Simulation summary

According to DFT-PBEsol, Co2B [I4/mcm] (-1.2% biaxial strain in the (001) plane) has a density of states N(E) averaged over approximately EF ± 0.2 eV of 0.995 states/eV per atom, a DOS spin polarization near EF of -48.97 %, a maximum local spin moment of 0.917 μB, a magneto-crystalline anisotropy energy per atom (positive values indicate an easy axis) of 0.009 meV atom⁻¹, a magneto-crystalline anisotropy energy (MAE) per volume (positive values favour an easy axis) of 0.166 MJ/m³ and an orbital moment of the most magnetic element of 0.032 μB. As measured, unstrained Co2B (tetragonal I4/mcm) has an ordered moment of 0.76 μB (for Co, magnetization).
According to DFT (LDA), PdNiAu6 [I4/mmm, no. 139] (-1% biaxial strain in the (001) plane) has a density of states N(E) averaged over approximately EF ± 0.2 eV of 0.525 states/eV per atom.
At the vdW-DF-cx level, Mn2Fe3Pt5 [P4/mmm] (remark: not the ground state) shows a density of states N(E) averaged over approximately EF ± 0.2 eV of 0.753 states/eV per atom, a DOS spin polarization near EF of -25.72 % and a maximum local spin moment of 3.665 μB.
According to LAK, 1T-TaS2 has a density of states N(E) averaged over approximately EF ± 0.2 eV of 0.487 states/eV per atom and a mean Fermi speed of 5.496 10⁵ m/s.
At the DFT-r2SCAN level, Fe2Pt3Ni3 [Cm, no. 8] shows a density of states N(E) averaged over approximately EF ± 0.2 eV of 0.870 states/eV per atom, a DOS spin polarization near EF of -64.13 % and a maximum local spin moment of 3.134 μB.
At the DFT (LDA) level, TiMoS2Te2 [P3m1] (on the lattice of ZrMoS2Te2) shows a density of states N(E) averaged over approximately EF ± 0.2 eV of 0.482 states/eV per atom.
At the DFT-r2SCAN level, Pd5CuCd4 [P4/mmm, no. 123] shows a density of states N(E) averaged over approximately EF ± 0.2 eV of 0.257 states/eV per atom.
At the DFT-r2SCAN level, HfPtIn [P-62m, no. 189] shows a density of states N(E) averaged over approximately EF ± 0.2 eV of 0.241 states/eV per atom.
According to DFT-HSE06, MgLa2NiIn [P4/mmm, no. 123] has a density of states N(E) averaged over approximately EF ± 0.2 eV of 0.618 states/eV per atom.
At the DFT-PBEsol level, CrPt4Pd3 [I4/mmm, no. 139] shows a density of states N(E) averaged over approximately EF ± 0.2 eV of 1.414 states/eV per atom, a DOS spin polarization near EF of 27.84 % and a maximum local spin moment of 2.428 μB.
According to DFT-HSE06, TiMo4 [I4/m, no. 87] has a density of states N(E) averaged over approximately EF ± 0.2 eV of 0.505 states/eV per atom.
At the DFT-PBEsol level, Ti6CrSb2 [Amm2, no. 38] (-1% uniaxial strain along [001]) shows a density of states N(E) averaged over approximately EF ± 0.2 eV of 1.054 states/eV per atom, an energy difference ΔE with respect to the unstrained lattice of 0.134 meV atom⁻¹ and a uniaxial tensile stress (negative in compression) of -0.707 GPa.
According to HISS+SOC, AgTeS2 [Pmn21] (+2% biaxial strain in the (010) plane, other dimensions held) has a density of states N(E) averaged over approximately EF ± 0.2 eV of 0.123 states/eV per atom.
According to DFT-HSE06, Ba2PtCuSb2 [P-6m2] has a density of states N(E) averaged over approximately EF ± 0.2 eV of 0.288 states/eV per atom, a GH of 27.24 GPa, an isotropic Young's modulus in the Voigt–Reuss–Hill (VRH) scheme of 69.99 GPa, a stiffness matrix element C11 of 108.8 GPa, a stiffness matrix element C12 of 58.79 GPa and a stiffness matrix element C13 of 24.31 GPa.
According to DFT-PBEsol, Li2CaAg2P2 [R-3m, no. 166] (-1.6% biaxial strain in the (10-10) plane) has a density of states N(E) averaged over approximately EF ± 0.2 eV of 0.128 states/eV per atom, an energy difference ΔE with respect to the unstrained lattice of 3.375 meV atom⁻¹ and a mean biaxial stress (tension positive) of -1.925 GPa.
According to SCAN+rVV10, ZrHg2Sb [I-4m2] (-1.6% biaxial strain in the (001) plane) has a density of states N(E) averaged over approximately EF ± 0.2 eV of 0.407 states/eV per atom, a mean Fermi speed of 5.356 10⁵ m/s, an energy difference ΔE with respect to the unstrained lattice of 6.095 meV atom⁻¹ and a mean biaxial stress (tension positive) of -2.976 GPa.
According to DFT-r2SCAN, HfTi4N5 [I4/mmm, no. 139] has a density of states N(E) averaged over approximately EF ± 0.2 eV of 0.412 states/eV per atom.
According to rSCAN, NbV5 [P-3m1, no. 164] has a density of states N(E) averaged over approximately EF ± 0.2 eV of 1.553 states/eV per atom.
At the DFT (LDA) level, Cr7Ge [Pm-3, no. 200] (+2% biaxial strain in the (111) plane) shows a density of states N(E) averaged over approximately EF ± 0.2 eV of 0.990 states/eV per atom.
According to DFT-r2SCAN, Ga2B3As3Sb2 [Imm2] (on the lattice of Al2B3As3Sb2) has a density of states N(E) averaged over approximately EF ± 0.2 eV of 0.043 states/eV per atom.
At the WC level, Zr6CuSn [Pm-3, no. 200] shows a density of states N(E) averaged over approximately EF ± 0.2 eV of 0.684 states/eV per atom.
According to DFT (LDA), NbWCr2 [Fm-3m, no. 225] has a density of states N(E) averaged over approximately EF ± 0.2 eV of 0.624 states/eV per atom and a mean Fermi speed of 5.114 10⁵ m/s.
According to AM05, Au7Ge [Fm-3m] (remark: doubtful) has a density of states N(E) averaged over approximately EF ± 0.2 eV of 0.314 states/eV per atom.
At the BEEF-vdW level, Nb3V [Cmcm, no. 63] shows a density of states N(E) averaged over approximately EF ± 0.2 eV of 1.579 states/eV per atom.
According to DFT-HSE06, Cr6InP [Pm-3, no. 200] (on the lattice of Cr6AlP) has a density of states N(E) averaged over approximately EF ± 0.2 eV of 0.517 states/eV per atom, a GH of 137.9 GPa, an isotropic Young's modulus in the Voigt–Reuss–Hill (VRH) scheme of 361.2 GPa, a stiffness matrix element C11 of 515.8 GPa, a stiffness matrix element C12 of 215.7 GPa and a stiffness matrix element C44 of 130.4 GPa.
At the MS1 level, LaAuZnSb2 [P3m1, no. 156] (on the lattice of LaAuZnAs2) shows a density of states N(E) averaged over approximately EF ± 0.2 eV of 0.112 states/eV per atom.
According to DFT-HSE06, TiSe [Pnma, no. 62] has a density of states N(E) averaged over approximately EF ± 0.2 eV of 0.273 states/eV per atom.
At the WC level, MoP [P6_3/mmc, no. 194] (-2% biaxial strain in the (0001) plane) shows a density of states N(E) averaged over approximately EF ± 0.2 eV of 0.430 states/eV per atom and a mean Fermi speed of 5.946 10⁵ m/s.
At the r2SCAN+rVV10 level, Nb2MoSe4Te2 [P3m1, no. 156] (-0.5% uniaxial strain along [1-100]) shows a density of states N(E) averaged over approximately EF ± 0.2 eV of 0.754 states/eV per atom, an energy difference ΔE with respect to the unstrained lattice of 0.293 meV atom⁻¹ and a uniaxial tensile stress (negative in compression) of -0.631 GPa.
According to DFT-r2SCAN, Ta3Co5 [Cmmm, no. 65] (-3.6% uniaxial strain along [010]) has a density of states N(E) averaged over approximately EF ± 0.2 eV of 0.854 states/eV per atom, an energy difference ΔE with respect to the unstrained lattice of 12.07 meV atom⁻¹ and a uniaxial tensile stress (negative in compression) of -8.007 GPa.
At the PBEsol+SOC level, MgCu2-type ScAl2 (on the lattice of UAl2) shows a density of states N(E) averaged over approximately EF ± 0.2 eV of 0.641 states/eV per atom.
According to DFT-r2SCAN, Ni2CuIn4 [R-3m, no. 166] has a density of states N(E) averaged over approximately EF ± 0.2 eV of 0.503 states/eV per atom, a GH of 24.12 GPa, an isotropic Young's modulus in the Voigt–Reuss–Hill (VRH) scheme of 66.26 GPa, a stiffness matrix element C11 of 116.8 GPa, a stiffness matrix element C12 of 73.85 GPa and a stiffness matrix element C13 of 74.15 GPa.